Ti$_2$MnNi$_2$CoAl$_2$ (P$\bar{4}$m2) / PET-OMat-S (machine-learned potential) / volume per atom 12.6 Å³/atom
V$_4$Pd$_5$Pt$_3$ (C2) / PET-OMat-S (machine-learned potential) / volume per atom 14.5 Å³/atom
mercury(II) cyanamide (HgCN$_2$) (P2$_1$/c) / rev-vdW-DF2 / volume per atom 15.5 Å³/atom; vs expt.: volume 15.25 Å³/atom (diffraction)
strontium mononitride (SrN) (C2/m) / r2SCAN / volume per atom 21.5 Å³/atom
Cs$_3$FeO$_4$ (I4/mmm) / r2SCAN / volume per atom 22.9 Å³/atom
Sb2SeO6 (Ccce) / r2SCAN / volume per atom 13.1 Å³/atom
ZrNiCuSi$_2$ (I$\bar{4}$m2) / r²SCAN+rVV10 / volume per atom 13.8 Å³/atom
Sr$_2$Sc$_2$O$_5$ (P4/mmm), (100)-plane biaxial strain: -0.75% / rigid-ion Morse (force field) / volume per atom 14.7 Å³/atom
Mg2PN3 (Cmc21), +1.5% uniaxial strain along [001] / N12 / volume per atom 10.6 Å³/atom; vs expt.: unstrained Mg2PN3 (Cmc21): volume 10.87 Å³/atom (diffraction)
Sr3SnSe (Pm-3m) / PBEsol / volume per atom 37.9 Å³/atom
RuAs$_4$ (C222$_1$) / r2SCAN / volume per atom 18.9 Å³/atom
Mo$_5$Cu (C2/m) / r2SCAN / volume per atom 15.2 Å³/atom